DFT results

HSE06@PBE predicts that galena (PbS) in Fm-3m has a calculated band gap of 0.6 eV. Experiment gives PbS (Fm-3m) a band gap of 0.42 eV (NaCl type, 300 K, direct).
LDA predicts that VFeBi in F-43m has a calculated band gap of 0.3 eV.
SCAN gives half-Heusler ScNiSb in F-43m (under biaxial strain of +1.5% in the (001) plane) a calculated band gap of 0.3 eV. As measured, unstrained ScNiSb (F-43m) has a band gap of 0.38 eV (Arrhenius fit of resistivity).
r2SCAN gives YAu in Pm-3m (on the lattice of LuAu) a calculated band gap of 0.0 eV.
HSE06@PBE predicts that ZnSiN2 in R3m has a calculated band gap of 2.2 eV.
PBE+rVV10L gives BN in Fmm2 a calculated band gap of 3.6 eV. When BN (phase not stated) is measured, the band gap is 6.4 eV (300 K, indirect).
LDA (VWN) predicts that cubic Li3Sb has a calculated band gap of 0.7 eV. Measurements on it find a band gap of 1.25 eV (β).
HSE06@PBE predicts that rock-salt LiBr in Fm-3m has a calculated band gap of 6.3 eV. As measured, LiBr (Fm-3m) has a band gap of 7.95 eV (NaCl structure).
LAK predicts that periclase (MgO) (-0.8% strain applied along the [001] axis) has a calculated band gap of 6.0 eV. In experiments on unstrained MgO (magnesia, Fm-3m), the band gap is 7.8 eV.
LDA gives CuTlS2 in I-42d (same cell size and shape as CuTlSe2) a calculated band gap of 0.0 eV.
PBE gives Al2N in I41/amd a calculated band gap of 0.0 eV.
GW (G₀W₀@PBE) predicts that zinc-blende AlP in F-43m (at 3 GPa) has a calculated band gap of 2.3 eV. As measured, AlP (F-43m) at ambient pressure has a band gap of 2.45 eV (300 K, indirect absorption edge).
PBEsol gives Al2AsSb in P-4m2 (+1% biaxial strain in the (001) plane) a calculated band gap of 0.6 eV.
rVV10 gives B11 ZrAg in P4/nmm (+2.4% strain applied along the [110] axis) a calculated band gap of 0.0 eV.
HSE06@PBE gives GaBP2 in P3m1 a calculated band gap of 1.0 eV.
HSE06@PBE predicts that β-Li3N (+3% strain applied along the [1-100] axis) has a calculated band gap of 2.2 eV. As measured, unstrained Li3N (P6/mmm) has a band gap of 2.2 eV (300 K).